DFT results

formula & space group & case & theory & remark & result & experimental value \\
\hline
HfSrO$_{3}$ & P4mm, tetragonal & - & r2SCAN+rVV10 & doubtful & atomic volume 14 Å³/atom & - \\
InGaAsP & Pmm2 & - & MACE-MPA-0 (machine-learned potential) & - & formation enthalpy -0.3 eV/atom & - \\
VLi$_{2}$Se$_{2}$ & Fmm2, orthorhombic & biaxial ε$_{∥}$ = +2%, (001) plane & PBEsol & - & lattice parameter a 8.309 Å; unit cell dimension b 8.590 Å; unit cell dimension c 11.57 Å; ρ$_{calc}$ 3.583 g/cm3; average distance from each atom to its closest neighbor 2.524 Å; distance from vanadium to the closest atom in its first coordination shell 2.490 Å & - \\
Ge$_{11}$Sn & P3m1, trigonal & - & r2SCAN+D3(BJ) & - & calculated energy band gap 0.0 eV & - \\
high-temperature hexagonal CsCuCl3 & P63/mmc & at 2 GPa & PW91 & - & D(E) averaged from about 0.2 eV below to about 0.2 eV above E$_{F}$ 0.738 states/eV per atom; spin polarisation of the electronic states near the Fermi level -93.03 %; maximum site-projected spin moment 0.521 Bohr magnetons & CsCuCl3 (P6122): ordered moment 0.58 μB (for Cu, at 4.2 K, by neutron diffraction, on a single crystal) \\
ZrTi$_{2}$CN$_{2}$ & P3m1, trigonal & - & r2SCAN & - & lattice parameter a 3.116 Å; unit cell dimension c 7.602 Å; ρ$_{calc}$ 5.896 g/cm3; average distance from each atom to its closest neighbor 2.170 Å; distance from carbon to the closest atom in its first coordination shell 2.156 Å; longest C–X distance (X = first-shell neighbor) 2.264 Å & - \\
AuIn4 & C2/m & -1% biaxial strain in the (100) plane & MS2 & - & D(E) averaged from about 0.2 eV below to about 0.2 eV above E$_{F}$ 0.391 states/eV per atom & - \\
AlRuLa$_{2}$O$_{6}$ & P4/mmm, tetragonal & - & PBE & doubtful & spin polarisation of the electronic states near the Fermi level 0.79 %; maximum site-projected spin moment 0.436 Bohr magnetons & - \\